First-principles data

orthorhombic LaScO3 [No. 62] was studied in r²SCAN+rVV10, where its theoretical band gap equals 4.50 eV. Measurements on it find a band gap of 6.0 eV (onset of optical conductivity).
Within HSE06, Sr2Pa2O7 [No. 227] is found to have a theoretical band gap of 2.98 eV.
Within HSE06, Pb2HgCrO6 [P-1] is found to have a theoretical band gap of 2.76 eV.
ZnBeSi2N4 [No. 7] was studied in HSE06, where its theoretical band gap equals 6.08 eV.
BeGeSi29N40 [No. 6] was studied in HSE06, where its theoretical band gap equals 4.47 eV.
Within HSEsol, Ba2AlSbS5 [No. 62] is found to have a theoretical band gap of 3.17 eV. As measured, it has a band gap of 2.57 eV (powder, 295 K, diffuse reflectance).
Within r²SCANh, KSr2YTe4 [Cmmm] is found to have a theoretical band gap of 2.38 eV.
Within HSE06, La7BiO12 [No. 156] is found to have a theoretical band gap of 4.29 eV.
Within DD-RSH-CAM with spin-orbit coupling, Zn5In4Ga4S17 [No. 82] is found to have a theoretical band gap of 3.42 eV.
Within r²SCAN+rVV10, Na7Ga9S16 [No. 1] is found to have a theoretical band gap of 2.55 eV.
Ba2La(CO3)3F [No. 11] was studied in r2SCAN, where its theoretical band gap equals 4.81 eV.
Within DD-r²SCANH with spin-orbit coupling, CaSnO3 [Pnma] is found to have a theoretical band gap of 5.49 eV. As measured, it has a band gap of 4.4 eV (orthorhombic perovskite).
Within HSE06, SrCa2WO6 [No. 146] is found to have a theoretical band gap of 4.99 eV.
Nd(NH2SO3)3·2H2O [No. 2] was studied in HSE06 (remark: 4f levels left out), where its theoretical band gap equals 7.43 eV.
Within r²SCANh, RbHfAsS [No. 160] is found to have a theoretical band gap of 1.14 eV.
KTh2Ga2Ge2N2 [No. 166] was studied in r²SCAN+rVV10, where its theoretical band gap equals 0.00 eV.
Within HSEsol, Ag4Zn7Al4GeTe16 [No. 81] is found to have a theoretical band gap of 0.93 eV.
Within PBEsol, BaCu [No. 194] is found to have a theoretical band gap of 0.00 eV.
Within HSE06, LiScU2O4Cl8 [No. 2] is found to have a theoretical band gap of 3.24 eV.
Within r2SCAN, SrCu2Si [No. 63] is found to have a theoretical band gap of 0.00 eV.
Within HSEsol, Ba14Ag14Sb13P [No. 174] is found to have a theoretical band gap of 0.46 eV.
Within r²SCAN+rVV10, Li2Tl3AgIn6Se12 [No. 12] is found to have a theoretical band gap of 0.52 eV.
Within r²SCAN+rVV10, BaZn3S4 [No. 152] is found to have a theoretical band gap of 2.50 eV.
LaSiBO5 [P21/c] was studied in HSE06, where its theoretical band gap equals 7.00 eV.